Mo3Ga2N (molybdenum gallium nitride) [P4132] by r²SCAN → volume 13.2 Å³ per atom
K2MgGe (potassium magnesium germanide) [Cmcm] by r2SCANh → volume 34.9 Å³ per atom
Ag20Bi3RuF32 (silver bismuth ruthenium fluoride) [I-4] by r²SCAN → volume 13.8 Å³ per atom
LuBi2InS6 (lutetium bismuth indium sulfide) [Pmn21] by r2SCAN+rVV10 → volume 24.3 Å³ per atom
WMo2Ni3Pd3 intermetallic [Pmmm] by r²SCAN → volume 13.5 Å³ per atom
Ni(NO3)2 [R-3] by r2SCAN+U+rVV10 → volume 11.7 Å³ per atom [lab value: Ni(NO3)2 (Pa-3): volume 10.85 Å³/atom (diffraction)]
ZrSn2O6 (zirconium tin oxide) [Pbcn] by r²SCAN → volume 12.1 Å³ per atom
SrZrN2 (strontium zirconium nitride) [R-3m] by r²SCAN → volume 14.6 Å³ per atom
Ga24RhB7N32 [P1] by HSE → volume 10.5 Å³ per atom
Y12Nb3MoO27N [P1] by HSE → volume 13.2 Å³ per atom
GaAsO3 [P6322] by r²SCAN → volume 13.8 Å³ per atom
calcium iridate [P21/c], NSP calculation by r²SCAN → volume 11.4 Å³ per atom [lab value: CaIrO3 (Cmcm): volume 11.34 Å³/atom (diffraction)]